Sn2OI2 (space group No. 72) / r2SCAN+rVV10 / formation energy per atom -0.83 eV atom⁻¹
Al(CO3)F (space group P-6) / r²SCAN / calculated density 2.36 g cm⁻³ / energy relative to the most stable decomposition products 28 meV/atom / cohesive energy of the solid 5.87 eV atom⁻¹
GaCuCs2Cl6 (space group No. 225) / r2SCAN+rVV10 / computed bandgap 0.00 eV
Ru3Na6O10 (space group No. 1), pH: 7 / a Pourbaix diagram (r2SCAN, with tabulated energies of ions and oxides) / Pourbaix decomposition energy at pH 7 and 1.23 V 0.31 eV atom⁻¹ / mole fraction of constituent elements other than O and H leached or evolved as gas at 1.23 V, pH 7 67 % / volume of oxygen-bearing solid decomposition products relative to the original volume at 1.23 V and pH 7 0.4
AgPdF3 (space group Imma), element: Pd / r2SCAN+U (U by linear response) / r2SCAN+U band gap (on-site term only, from r2SCAN linear response) 2.35 eV
GaInTe2 (space group No. 164) / DD-r2SCANH with spin-orbit coupling / computed bandgap 1.19 eV
Zr2NF2 (space group No. 164) / r2SCAN+rVV10 / calculated density 6.14 g cm⁻³ / cohesive energy of the solid 6.45 eV atom⁻¹ / electronic DOS g(EF) 0.203 per eV per atom
Sn2NaAs2 (space group No. 166) / r2SCAN+rVV10 / calculated density 5.35 g cm⁻³ / energy relative to the most stable decomposition products -24 meV/atom / cohesive energy of the solid 3.16 eV atom⁻¹ / electronic DOS g(EF) 0.305 per eV per atom
HgNi4Y (space group No. 216) / r²SCAN / calculated density 10.25 g cm⁻³ / energy relative to the most stable decomposition products -7 meV/atom / cohesive energy of the solid 4.16 eV atom⁻¹ / electronic DOS g(EF) 0.46 per eV per atom
W2N3 (space group No. 166) / r2SCAN+rVV10 / formation energy per atom -0.18 eV atom⁻¹
Pt8RhB (space group No. 160) / r²SCAN / cell volume per atom 14.3 Å^3/atom
Tc2OsSr2NaO9 (space group No. 147) / r²SCAN / cell volume per atom 12.0 Å^3/atom
TlNa4I3Br2 (space group No. 12) / DD-r2SCANH with spin-orbit coupling / computed bandgap 4.18 eV
LiBC2N4 (space group I-42d) / r2SCAN+rVV10 / calculated density 1.95 g cm⁻³ / energy relative to the most stable decomposition products 200 meV/atom / cohesive energy of the solid 5.72 eV atom⁻¹
PtNi6Sb (space group No. 187) / r²SCAN / maximum local magnetic moment 0.56 μ_B / μ_0M_s 0.38 T / absolute spin polarisation at the Fermi level 66 % / E(lowest non-FM order) − E(FM) 9 meV per magnetic atom
RhGe3P3 (space group No. 8) / r2SCAN with spin-orbit coupling / valley splitting at the valence band maximum (r2SCAN) 10 meV